## CdAu2Sm2H2 (P4/mbm)
DFT (r2SCAN) results
volume: 18.2 Å³ per atom

## Cr2VC2 (Cmcm)
DFT (r2SCAN) results
volume: 9.6 Å³ per atom
lab value: volume = 9.27 Å³/atom (diffraction)